Calculations on 4H-zinc(II) sulfide with PET-OMat-S+D3(BJ) (machine-learned potential) yield an atomic volume of 19.5 Å3/atom. Measurements on it find a volume of 19.81 Å³/atom (4-layer polytype, diffraction).
With r²SCAN, we obtain for tetragonal VHfZrNbO8 [I-4] (at 1.5 GPa) an atomic volume of 10.7 Å3/atom.
Calculations on hexagonal Ti3V2Si3 [P6_3/mcm] (biaxial ε_∥ = -1%, (10-10) plane) with PET-OMAD-S (machine-learned potential) yield an atomic volume of 13.8 Å3/atom.
With PET-OMAD-S (machine-learned potential), we obtain for monoclinic Na6Sn2S7 [C2/c] an atomic volume of 24.4 Å3/atom. As measured, Na6Sn2S7 (C2/c) has a volume of 24.72 Å³/atom (diffraction).
Calculations on rhombohedral germanium(II) telluride (biaxial ε_∥ = -2.4%, (0001) plane) with GGA-PBEsol yield an atomic volume of 25.5 Å3/atom. As measured, unstrained GeTe (Fm-3m) has a volume of 27.27 Å³/atom (diffraction).
With MACE-MPA-0 (machine-learned potential), we obtain for orthorhombic Nd2CoO4 [Fmmm] (remark: not the ground state) an atomic volume of 13.2 Å3/atom.
With GGA-PBEsol, we obtain for monoclinic HfNbTi2O8 [Cm] (biaxial ε_∥ = -1.6%, (100) plane) an atomic volume of 12.7 Å3/atom.
With GFN1-xTB (tight binding), we obtain for trigonal CSi3 [P3m1] (biaxial ε_∥ = -0.5%, (0001) plane) an atomic volume of 16.2 Å3/atom.
With SevenNet-0 (machine-learned potential), we obtain for monoclinic Fe3Pt6Ni2Ag [C2/m] (biaxial ε_∥ = +1.2%, (010) plane) an atomic volume of 14.4 Å3/atom.
With GGA-PBEsol, we obtain for tetragonal AgSn [P4/mmm] an atomic volume of 20.8 Å3/atom.
With MACE-MPA-0 (machine-learned potential), we obtain for orthorhombic Rb2Ag8Te3Se3 [Pmm2] an atomic volume of 27.5 Å3/atom.
With r²SCAN, we obtain for monoclinic yttrium orthoniobate (YNbO4) [P2_1] (biaxial ε_∥ = -2%, (001) plane) an atomic volume of 11.7 Å3/atom. Experimentally, unstrained YNbO4 (C2/c) has a volume of 12.36 Å³/atom (diffraction).
With GGA-PBEsol, we obtain for rhombohedral Ru4Co3 [R-3m] an atomic volume of 12.1 Å3/atom.
Calculations on hexagonal Al4N3P [P-6m2] with PBE+D3(BJ) yield an atomic volume of 17.2 Å3/atom.
With DFT-LDA, we obtain for monoclinic CuGaBr4 [C2/m] (-0.5% strain applied along the [010] axis) an atomic volume of 22.5 Å3/atom.
Calculations on monoclinic SnSi3CGe3 [Cm] (biaxial ε_∥ = -0.75%, (001) plane) with MACE-MPA-0 (machine-learned potential) yield an atomic volume of 19.6 Å3/atom.
With GGA-PBE, we obtain for Mn6IrPd [P-6m2] an atomic volume of 11.8 Å3/atom.
With GGA-PBE, we obtain for cubic SrTiO3 [Pm-3m] an atomic volume of 12.2 Å3/atom. As measured, it has a volume of 11.91 Å³/atom (diffraction).
With MACE-MPA-0 (machine-learned potential), we obtain for rhombohedral thallium bismuth disulfide (TlBiS2) [R-3m] an atomic volume of 28.1 Å3/atom. Measurements on TlBiS2 (R-3m) find a volume of 26.59 Å³/atom (295 K, diffraction).
With GGA-PBE, we obtain for monoclinic CrTiRu2O8 [P2/m] (remark: doubtful) an atomic volume of 10.4 Å3/atom.
With SevenNet-l3i5 (machine-learned potential), we obtain for gray antimony (Sb) an atomic volume of 32.1 Å3/atom. In experiments on it, the volume is 30.20 Å³/atom (diffraction).
With SevenNet-l3i5 (machine-learned potential), we obtain for orthorhombic W2Rh3Co3 [Amm2] an atomic volume of 13.4 Å3/atom.
With MACE-MPA-0 (machine-learned potential), we obtain for rhombohedral Ta6NbC7 [R-3m] (at 6 GPa) an atomic volume of 11.0 Å3/atom.
With r²SCAN, we obtain for triclinic LiBiV4O12 [P-1] (at 10 GPa) an atomic volume of 10.8 Å3/atom.
With GGA-PBEsol, we obtain for KPO3 [R3m] (at 2 GPa) an atomic volume of 15.1 Å3/atom. Measurements on KPO3 (Pnma) at ambient pressure find a volume of 17.11 Å³/atom (diffraction).
With r²SCAN, we obtain for ZnSnPAs [I212121] an atomic volume of 23.9 Å3/atom.
With MACE-MPA-0 (machine-learned potential), we obtain for cubic BaZrO3 [Pm-3m] an atomic volume of 15.4 Å3/atom. When it is measured, the volume is 14.73 Å³/atom (diffraction).
With GGA-PBEsol, we obtain for cubic InAlO3 [Pm-3m] an atomic volume of 10.0 Å3/atom.
Calculations on trigonal tellurium with PET-MAD-S 1.6 (machine-learned potential) yield an atomic volume of 36.4 Å3/atom. In the lab, it shows a volume of 33.99 Å³/atom (diffraction).
With MACE-MPA-0 (machine-learned potential), we obtain for rhombohedral Hf5C4N [R-3m] (biaxial ε_∥ = +1.2%, (0001) plane) an atomic volume of 12.6 Å3/atom.
Calculations on tetragonal CsRbBr2 [P4/mmm] with SevenNet-l3i5+D3(BJ) (machine-learned potential) yield an atomic volume of 37.7 Å3/atom.
With r²SCAN, we obtain for tetragonal Cu5FBr4 [I4/mmm] (at 9 GPa) an atomic volume of 16.6 Å3/atom.